First-principles data

DFT-LDA predicts that SiGe (No. 156) has a conduction-band effective mass of 0.32 mₑ.

In experiments on InGaP2 (alloy, F-43m), the electron mass is 0.092 m_e (film, optically detected cyclotron resonance). GGA-PBEsol gives InGaP2 (No. 8) (under 2 GPa) a conduction-band effective mass of 0.10 mₑ.

GFN1-xTB (tight binding) gives WMo3S8 (No. 187) (+1% isotropic strain within the (0001) plane) (remark: doubtful: it relaxed to a cell whose proportions differ from the given one's by over 8%) a conduction-band effective mass of 0.84 mₑ.

GGA-PBEsol predicts that GaAl6As7 (I-4m2) (remark: doubtful) has a conduction-band effective mass of 0.33 mₑ.

GGA-PBEsol predicts that SrC2N2Se2 (No. 15) (under uniaxial strain of -1.2% in the [001] direction) (remark: doubtful) has a conduction-band effective mass of 1.48 mₑ.

PBE+D3(BJ) gives VAsO5 (P-1) (+1% biaxial strain in the (001) plane) (remark: doubtful) a conduction-band effective mass of 5.82 mₑ.

PBE+D3 predicts that BiAsN2F2 (No. 15) (strained +1.5% in shear between [001] and [010]) (remark: doubtful: the k-points may have missed a band edge, or a crossing of bands) has a conduction-band effective mass of 0.81 mₑ.

r²SCAN gives β-ZrNCl (-4.5% isotropic strain within the (0001) plane) a conduction-band effective mass of 0.70 mₑ.